Computed values

Ga2ScCu3O6 (space group C2/m) by DFT (LDA) (remark: doubtful: it includes the strain energy of another functional's geometry) → E_f -1.91 eV/atom
Ag2Sn (space group Fm-3m) by r2SCAN+D3(BJ)-ATM → E_f 0.19 eV/atom
TiWRuAl (space group F-43m) by PET-OMAD-S (machine-learned potential) → E_f -0.06 eV/atom
tantalum mononitride (space group P63/mmc) by vdW-DF → E_f -1.23 eV/atom [expt.: TaN (phase not stated): formation enthalpy -58.2 kcal/mol (298 K)]
Ga2Al2Ca (space group P-3m1) by PET-OMAD-S (machine-learned potential) → E_f -0.18 eV/atom
NaNCO (space group R3m) by WC (remark: doubtful: it includes the strain energy of another functional's geometry) → E_f -0.94 eV/atom [expt.: formation enthalpy -405 kJ/mol (298.15 K, critically evaluated thermochemical data)]
CrC2 (space group P6222) by SevenNet-l3i5 (machine-learned potential) (remark: doubtful: it relaxed to a cell whose proportions differ from the given one's by over 8%) → E_f 1.06 eV/atom
Ag3Pt (space group Pmmm) by DFT (LDA) → E_f 0.01 eV/atom
TiW2Ta (space group Pmmm) by DFT-PBEsol → E_f -0.02 eV/atom
InGaN2 (space group P-4m2) by DFT-PBE → E_f -0.10 eV/atom
CaMgO2 (space group R-3m) by DFT-PBEsol → E_f -2.87 eV/atom
MoWGe (space group P3m1) by DFT-PBEsol → E_f 0.27 eV/atom